Computed values

With HSE06 hybrid DFT, we obtain for Pb4ZnS3Se2 [R3m, no. 160] (remark: without LO-TO splitting) an ω_max(Γ) of 245 1/cm.
Calculations on KCaP [P-62m, no. 189] with CAM-B3LYP yield a calculated lowest direct band-gap energy E_dir of 3.907 eV.
With rVV10, we obtain for SiSTe [R-3m] (-0.75% biaxial strain in the (0001) plane) a min. optical phonon freq. at Γ (imag. as negative) of 22.85 1/cm.
Calculations on SrBe2PAs [I4mm, no. 107] with MN12-SX yield a calculated lowest direct band-gap energy E_dir of 1.173 eV.
With r²SCAN-L, we obtain for AuIn2 [P4/mmm, no. 123] (remark: doubtful) a Fermi-surface average of vF of 9.515 10⁵ m/s.
With MACE-MPA-0 (machine-learned potential), we obtain for Ca2PtO4 [Cmmm, no. 65] a min. optical phonon freq. at Γ (imag. as negative) of 115.5 1/cm.
Calculations on LiSrZnF6 [P312, no. 149] with r2SCAN meta-GGA yield a formation energy per atom of -2.93 eV per atom.
With HISS, we obtain for Ba4Se2BrCl3 [Cm, no. 8] a calculated lowest direct band-gap energy E_dir of 4.527 eV.
Calculations on CsLi2AsBr6 [R-3, no. 148] with PET-OMat-S (machine-learned potential) yield an elastic tensor component C44 of 3.33 GPa, a νH of 0.286, a vL (polycrystal) of 2.405 km s⁻¹, a polycrystalline transverse sound velocity of 1.317 km s⁻¹ and a Debye temperature ΘD from the average sound velocity of 133.1 K.
With DFT-LDA, we obtain for Sr2NiCuAs2 [P-6m2, no. 187] a N(E) within ~0.2 eV of EF of 0.518 states/eV per atom.
With EAM (force field), we obtain for Mo5W3 [P4/mmm, no. 123] a cell volume per atom of 15.8 Å³ per atom.
With r2SCAN meta-GGA, we obtain for Na3TaS4 [I-42m, no. 121] an average electron effective mass of 1.13 m0.
Calculations on Ca4AsSbO [I4mm, no. 107] ((100) plane strained biaxially by +1.6%) with HSE06 hybrid DFT yield a calculated band gap of 1.76 eV.
Calculations on PtAuAgZn [P4mm, no. 99] with PET-MAD-S 1.6 (machine-learned potential) (remark: without LO-TO splitting) yield an ω_max(Γ) of 197 1/cm.
With r2SCAN meta-GGA, we obtain for TaNi [P4/nmm] a unit-cell parameter a of 3.139 Å, a cell parameter along the c axis of 5.785 Å, a mass per unit volume of 13.96 g/cm3 and a mean nearest-neighbour (NN) spacing of 2.571 Å.
With HSE12, we obtain for RbNa2Sc3Te6 [Cm, no. 8] (remark: doubtful) an average electron effective mass of 0.64 m0.
With r2SCAN meta-GGA, we obtain for Zn5Se3STe [Cm] (+2% biaxial strain in the (001) plane, other dimensions held) a mean nearest-neighbour (NN) spacing of 2.456 Å, a d_min(S–first shell) of 2.375 Å and a first-shell S bond distance (max.) of 2.424 Å.
With HISS, we obtain for LaLuScAg3 [I4/mmm, no. 139] a N(E) within ~0.4 eV of EF of 0.649 states/eV per atom.
Calculations on RbCaSbBr6 [P312, no. 149] with DFT (PBEsol) yield an elastic tensor component C33 of 8.62 GPa, an elastic tensor component C44 of 4.97 GPa, a νH of 0.333, a vL (polycrystal) of 2.136 km s⁻¹, a polycrystalline transverse sound velocity of 1.070 km s⁻¹ and a Debye temperature ΘD from the average sound velocity of 105.8 K.
With HSEsol, we obtain for Ti2GaGe3 [Amm2] (+1.6% biaxial strain in the (001) plane) (remark: doubtful: the k-mesh, or the interpolation on it, may be too coarse) a N(E) within ~0.2 eV of EF of 0.243 states/eV per atom.
As measured, unstrained NaF (Fm-3m) has a volume of 12.49 Å³/atom (341 K, diffraction). With DFT (PBEsol), we obtain for rock salt NaF ((111) plane strained biaxially by +1.5%) a cell volume per atom of 12.6 Å³ per atom.
In experiments on Fe2B (CuAl2 type, I4/mcm) at ambient pressure, the saturation moment per atom is 1.27 μB. With DFT-LDA, we obtain for CuAl2-type Fe2B (at 16 gigapascals) a net magnetic moment μ of 1.20 Bohr magnetons per atom.
With DFT-LDA, we obtain for SrIrGe2 [R-3m, no. 166] ((0001) plane strained biaxially by +2.25%) a calculated band gap of 0.00 eV.
With PBEsol+DMFT, we obtain for TaCo3 [I4/mmm, no. 139] a max. long-lived d moment (PM state) of 0.441 μB, a max. d-shell μ_inst of 1.490 μB and a mass enhancement m*/m of 1.689.
With MACE-MPA-0 (machine-learned potential), we obtain for Mn2FeAl [P4/mmm, no. 123] (keeping the Mn2FeGa lattice) (remark: without LO-TO splitting) an ω_max(Γ) of 308 1/cm.
With HSE06 hybrid DFT, we obtain for TaWNb2C4 [P3m1, no. 156] (remark: doubtful: it includes the strain energy of another functional's geometry) a formation energy per atom of -0.21 eV per atom.
With vdW-DF-C09, we obtain for rhombohedral BaTiO3 [R3m, no. 160] (ε_biax = +3% in the (10-10) plane, all other strains zero) a strain-induced change in total energy of 20.44 meV/atom and an average of the two in-plane principal stresses (tension taken as positive) of 7.742 GPa.
With MACE-MPA-0+D3(BJ) (machine-learned potential), we obtain for Te2P2Se [R-3m, no. 166] (remark: without LO-TO splitting) an ω_max(Γ) of 273 1/cm.
With rVV10, we obtain for CsScS2 [P63/mmc] (-3% uniaxial strain along [1-100]) a strain-induced change in total energy of 5.429 meV/atom and a uniaxial stress σ (positive in tension) of -2.226 GPa.
With r2SCAN meta-GGA, we obtain for TaVPd10 [C2/m, no. 12] (keeping the HfTaPd10 lattice) a min. optical phonon freq. at Γ (imag. as negative) of 64.50 1/cm.
Calculations on Nb4Pt [Fmmm] (on the lattice of Nb4Ni) with PET-OMat-S (machine-learned potential) (remark: without LO-TO splitting) yield an ω_max(Γ) of 236 1/cm.
With r2SCAN meta-GGA, we obtain for Al2PSb [R3m] (at 4 GPa) a min. optical phonon freq. at Γ (imag. as negative) of 41.99 1/cm, a mean phonon thermal conductivity κph at a temperature of 300 K of 25.02 W/(m K), a κph(300 K) perpendicular to the c axis of 30.64 W/(m K) and a direction-averaged lattice contribution to the thermal conductivity at 300 K with every element isotopically pure of 25.26 W/(m K).